{"compound": "Pt2Se8SnTa", "space_group": "Pm, monoclinic", "method": "r2SCAN+D3(BJ)", "volume [Å³/atom]": 23.4}
{"compound": "Sn2Se3", "space_group": "R-3m", "system": "sheet, 2 layers", "method": "LDA", "density of states within about 0.2 eV of the Fermi level [states/eV per atom]": 0.401}
{"compound": "(010) F6Mn2Sr surface", "space_group": "C2/m, monoclinic", "system": "thickness t = 6.1 Å", "method": "r2SCAN+rVV10", "remark": "not the ground state", "electron affinity [eV]": 1.88}
{"compound": "BiLaPd6", "space_group": "P4/mmm, tetragonal", "system": "Pd(i)[0] center, supercell size: 32 atoms", "method": "r²SCAN", "largest shift of a host atom [Å]": 1.568}
{"compound": "(100) ErIr2Si2 surface", "space_group": "I4/mmm, tetragonal", "system": "thickness t = 4.0 Å", "method": "GGA-PBEsol", "net magnetic moment [μB/atom]": 0.50}
{"compound": "Nb2Pd9Y", "space_group": "I4/mmm, tetragonal", "system": "Y(Pd)[0] center (site 3 of 4), supercell size: 24 atoms", "method": "r2SCAN+D3(BJ)-ATM", "density of states within about 0.4 eV of the Fermi level [states/eV per atom]": 0.469}
{"compound": "D019 Co3Mo", "space_group": "P63/mmc, hexagonal", "system": "Ir(Mo) center, 1 of 6 replaced", "method": "r²SCAN", "lattice constant a [Å]": 5.062, "lattice constant c [Å]": 4.106, "mean distance from the doped site to its 12 nearest neighbours [Å]": 2.533, "change in volume per atom [%]": 0.407}
{"compound": "GaSb", "space_group": "R-3m", "method": "PET-MAD-S 1.6 (machine-learned potential)", "formation energy [eV/atom]": -0.15, "expt.": "GaSb (zincblende, F-43m): formation enthalpy = -0.228 eV/atom (298 K)"}
{"compound": "(100) rubidium iodate surface", "space_group": "Pmn21, orthorhombic", "system": "thickness t = 12.6 Å", "method": "HSE", "computed band gap [eV]": 4.66, "expt.": "bulk RbIO3 (R3m): optical gap = 4.0 eV (at an unstated temperature)"}
{"compound": "NbGeTe4", "space_group": "Cmc21", "method": "HSE12s", "density of states within about 0.4 eV of the Fermi level [states/eV per atom]": 0.361}
{"compound": "(010) NiTi surface", "space_group": "Pnma, orthorhombic", "system": "thickness t = 6.1 Å", "method": "HSE", "density of states within about 0.2 eV of the Fermi level [states/eV per atom]": 0.826}
{"compound": "(11-20) GeSeSnTe surface", "space_group": "R3m, rhombohedral", "system": "thickness t = 4.2 Å", "method": "LAK", "remark": "doubtful: it includes the strain energy of another functional's geometry", "surface energy [J/m2]": 0.13}
{"compound": "F6In2Zr", "space_group": "C2/m, monoclinic", "system": "O(F) center (site 1 of 2), 1 of 18 replaced", "method": "HSE", "computed widest gap near the Fermi level [eV]": 1.609, "computed gap between filled and empty levels [eV]": 1.145, "net spin moment of the cell [μB]": 1, "largest spin moment on one atom [μB]": 0.139}
{"compound": "(010) ordered InP0.5As0.5 surface", "space_group": "Pmc21, orthorhombic", "system": "thickness t = 7.3 Å", "method": "optB86b-vdW", "electron affinity [eV]": 4.15}
{"compound": "GeSe3Tl2", "space_group": "P-1, triclinic", "system": "vanadium atom occupying a Ge lattice site, 1 of 6 replaced", "method": "HSE", "remark": "doubtful: it includes the strain energy of another functional's geometry", "substitution energy [eV]": -1.48}
{"compound": "ScHfRhZn", "space_group": "P4mm", "system": "In substituting for Zn, 1 in 8", "method": "r2SCAN+SOC", "remark": "doubtful: it includes the strain energy of another functional's geometry", "substitution energy [eV]": 0.04}